Calculated properties

Q: What does DFT-LDA give for Ba₃Pb₂ (No. 96)?
A: The density is 7.230 g/cm³, the mean distance to the nearest neighbour is 3.321 Å, the lattice constant a is 6.538 Å, the lattice constant c is 17.76 Å and the mean distance from the Pb site to its first shell of neighbours is 3.057 Å.

Task: estimate the GGA-PBE result for Nb₄VSi (No. 124).
Answer: density 7.363 g/cm³, mean distance to the nearest neighbour 2.643 Å, lattice constant a 6.280 Å, lattice constant c 5.154 Å and mean distance from the V site to its 10 nearest neighbours 2.682 Å

Q: What does rev-vdW-DF2 give for α-SnO (No. 129) (P4/nmm symmetry prior to optimization)?
A: The density is 6.243 g/cm³, the mean distance to the nearest neighbour is 2.246 Å, the lattice constant a is 3.846 Å, the lattice constant c is 4.845 Å and the shortest distance from Sn to another atom is 2.246 Å.
In experiments on SnO (P4/nmm), the density is 6.45 g/cm³ (tP4) and a = 3.799, c = 4.841 Å (diffraction).

Task: estimate the GGA-PBEsol result for Sn₂CGe (No. 6).
Answer: density 6.949 g/cm³, mean distance to the nearest neighbour 2.213 Å, lattice constant a 6.337 Å, lattice constant b 2.786 Å, lattice constant c 8.838 Å and β of the conventional cell 99.49 °

Q: What does GGA-PBEsol give for sphalerite ZnTe?
A: The density is 5.735 g/cm³, the mean distance to the nearest neighbour is 2.628 Å, the lattice constant a is 6.069 Å and the mean distance from the Zn site to its 4 nearest neighbours is 2.628 Å.
In the lab, ZnTe (F-43m) shows a density of 5.7 g/cm³ (300 K) and a = 6.089 Å.

Task: estimate the r²SCAN result for AlNO₄ (No. 152).
Answer: density 2.953 g/cm³, mean distance to the nearest neighbour 1.437 Å, lattice constant a 4.421 Å, lattice constant c 10.46 Å and mean distance from the N site to its 4 nearest neighbours 1.370 Å

Task: estimate the GGA-PBE result for InGaAlAs3 (P3m1).
Answer: density 4.723 g/cm³, mean distance to the nearest neighbour 2.512 Å, lattice constant a 4.164 Å, lattice constant c 10.22 Å and mean distance from the As site to its 4 nearest neighbours 2.553 Å

Q: What does GGA-PBE give for GaAlPBi (No. 46)?
A: The density is 5.267 g/cm³, the mean distance to the nearest neighbour is 2.500 Å, the lattice constant a is 8.399 Å, the lattice constant b is 8.489 Å and the lattice constant c is 11.91 Å.